Computed values

We ran DFT (PBEsol) on potassium gold hydride (KAuH<sub>2</sub>) in Immm and found that its volume per atom is 18.6 A^3/atom.
We ran DFT (PBEsol) on ordered Hg<sub>0.4</sub>Zn<sub>0.6</sub>S<sub>0.4</sub>Se<sub>0.6</sub> in R3m and found that its volume per atom is 23.5 A^3/atom.
When ordered Ge<sub>0.8</sub>Sn<sub>0.2</sub>S<sub>0.2</sub>Se<sub>0.8</sub> in R3m (+2.25% strain applied along the [1-100] axis) is calculated with HSE06 hybrid DFT, the volume per atom is 23.9 A^3/atom.
When intermetallic Pt<sub>5</sub>In in P-62m is calculated with PET-OMat-S (machine-learned potential), the volume per atom is 16.4 A^3/atom.
Experimentally, NdSF (P4/nmm) has a volume of 17.76 Å³/atom (diffraction). When NdSF in Cmme is calculated with DFT (PBEsol), the volume per atom is 17.2 A^3/atom.
When titanium niobium gallium carbide (TiNbGaC) in P-3m1 is calculated with DFT-LDA, the volume per atom is 13.4 A^3/atom.
When Pb<sub>3</sub>SSe<sub>2</sub> in C2/c is calculated with DFT (PBEsol), the volume per atom is 27.5 A^3/atom.
When Al3B2P4Sb in R3m is calculated with HSE06 hybrid DFT, the volume per atom is 18.1 A^3/atom.